[MACE-MPA-0 (machine-learned potential)] ZrVMn (Imma, No. 74): B0 = 172 GPa
[SevenNet-l3i5+D3(BJ) (machine-learned potential)] arsenolite (As2O3) (Fd-3m): B0 = 11 GPa; vs experimental value: bulk modulus = 7 GPa (synchrotron powder XRD equation of state)